Calculated properties

Formula  Symmetry  System  Theory  Remark  Result  lab value
monoclinic KLuW$_2$O$_8$  -  -  SCAN  -  ΔE$_f$ -2.75 eV atom⁻¹  -
monoclinic CrCl$_3$  -  -  MS2  -  cell length a 6.014 Å; unit-cell edge length b 10.416 Å; lattice parameter c 6.512 Å; angle β between lattice vectors a and c 107.08 deg  a = 5.959, b = 10.321, c = 6.114 Å (monoclinic layered, 298 K, single crystal diffraction, on the paper's own axes)
cubic LaH$_2$  -  -  optB88-vdW  -  ΔE$_f$ -0.69 eV atom⁻¹  formation enthalpy = -48.3 kcal/mol (298 K)
LiIO3  P63  -  r2SCAN, corrected for spin-orbit coupling  -  ΔE$_f$ -0.99 eV atom⁻¹  formation enthalpy = -120.31 kcal/mol (298 K)
L12 FeNi3  Pm-3m  -  r²SCAN  -  V/N 10.8 Å^3/atom  volume = 11.14 Å³/atom (diffraction)
Hf$_2$InC MAX phase  -  -  r2SCAN+rVV10  -  ΔE$_f$ -0.84 eV atom⁻¹  -
rhombohedral Bi  -  -  r²SCAN  -  B$_0$ 29 GPa  bulk modulus = 31.5 GPa (I)
SbSeI  Pnma  -  r2SCAN+D4  the highest polar mode's  Γ-point TO mode frequency 221 cm^-1  -
VOCl  Pmmn  cell and atomic positions from r²SCAN+U+rVV10  G0W0@r2SCAN with spin-orbit coupling  -  computed band-gap energy 2.18 eV  band gap = 2.0 eV
Co$_3$Al$_2$Si$_3$O$_{12}$  Ia$\bar{3}$d  -  MS2  -  ΔE$_f$ -2.37 eV atom⁻¹  -
orthorhombic BaCO$_3$  Pnma  -  r2SCAN+rVV10  -  ΔE$_f$ -2.50 eV atom⁻¹  formation enthalpy = -1218.8 kJ/mol (witherite, 298.15 K)
TiAu2  I4/mmm  -  HSEsol  in its own antiferromagnetic order  magnetization M 0.00 Bohr magnetons per atom  -
Li$_2$PbGeS$_4$  I$\bar{4}$2m  structure from r2SCAN relaxation  LAK  -  computed direct band gap 3.03 eV  -
orthorhombic YFeO$_3$  -  -  HSE06+D3  -  V/N 11.0 Å^3/atom  volume = 11.19 Å³/atom (diffraction)
antifluorite Li$_2$S  Fm$\bar{3}$m  -  rev-vdW-DF2  -  cell length a 5.679 Å  a = 5.71 Å (fluorite, X-ray diffraction)
B20 CoSi  P213  -  GGA-PBEsol  -  C33 407 GPa; C44 131 GPa; C66 131 GPa  C44 = 115.9 GPa (single crystal, 300 K)